Computed values

Q: What does DFT (r2SCAN) give for CsRbPtH2 (space group R3m, rhombohedral)?
A: The volume is 30 A^3/atom.

Task: estimate the optB88-vdW result for NaIrS2 (space group R-3m, rhombohedral).
Answer: volume 18 A^3/atom

Task: estimate the r2SCAN+SOC result for Ca2AgSn (space group Fm-3m).
Answer: volume 26 A^3/atom

Measurements on Mg2NF (I41/amd) find a volume of 11.00 Å³/atom (diffraction).
Task: estimate the PET-MAD-S 1.6 (machine-learned potential) result for L-Mg2NF.
Answer: volume 11 A^3/atom

Q: What does MACE-MPA-0 (machine-learned potential) give for YLuTa2O8 (space group C2, monoclinic)?
A: The volume is 12 A^3/atom.

Q: What does hybrid DFT (HSE06) give for YZrAs (space group P4/nmm, tetragonal)?
A: The volume is 22 A^3/atom.

Task: estimate the DFT (r2SCAN) result for Zr3V3Au2 (space group R32, rhombohedral).
Answer: volume 18 A^3/atom

Q: What does r2SCAN+D3(BJ) give for ZrSn3S6Te2 (space group P3m1, trigonal)?
A: The volume is 25 A^3/atom.

Q: What does DFT-PBEsol give for Zr4CdSiC2 (space group P-6m2, hexagonal)?
A: The volume is 17 A^3/atom.

Q: What does WC give for BaPdAgGa (space group R3m, rhombohedral)?
A: The volume is 24 A^3/atom.

Q: What does DFT (r2SCAN) give for Ag2CuAsTe4 (space group I-4, tetragonal)?
A: The volume is 30 A^3/atom.

Task: estimate the hybrid DFT (HSE06) result for CaYNO (space group P4/mmm, tetragonal).
Answer: volume 14 A^3/atom

Task: estimate the r2SCAN+D3(BJ) result for beryllium sulfide (space group P4/nmm, tetragonal).
Answer: volume 16 A^3/atom

Q: What does DFT-PBEsol give for RuGa2 (space group Fddd, orthorhombic) ((100)-plane biaxial strain: -1%)?
A: The volume is 14 A^3/atom.

Q: What does vdW-DF2 give for Tl2ZrF6 (space group P-3m1) (+2% biaxial strain in the (0001) plane)?
A: The volume is 18 A^3/atom.

Q: What does DFT (r2SCAN) give for L12 Mn3Ge ((001)-plane biaxial strain: +1%)?
A: The volume is 14 A^3/atom.

Task: estimate the HISS result for HfPd2Au (space group I4/mmm, tetragonal).
Answer: volume 16 A^3/atom

Task: estimate the DFT (r2SCAN) result for SrSbBiO6 (space group P312, trigonal).
Answer: volume 15 A^3/atom

Q: What does hybrid DFT (HSE06) give for AgCu5 (space group P4/mmm, tetragonal) (uniaxial strain ε = -0.75% along [110])?
A: The volume is 13 A^3/atom.

Task: estimate the MACE-MPA-0 (machine-learned potential) result for Mo2CoB2 (space group Immm, orthorhombic).
Answer: volume 10 A^3/atom

Task: estimate the HISS result for In3N2P (space group I-4m2, tetragonal).
Answer: volume 18 A^3/atom

Q: What does rev-vdW-DF2 give for Rb3TaTeSePo2 (space group Cm, monoclinic)?
A: The volume is 42 A^3/atom.

Task: estimate the hybrid DFT (HSE06) result for Y3ZnAl2 (space group P4/mmm, tetragonal).
Answer: volume 23 A^3/atom

Q: What does revPBE0 give for BaSr2As2 (space group P-3m1, trigonal)?
A: The volume is 37 A^3/atom.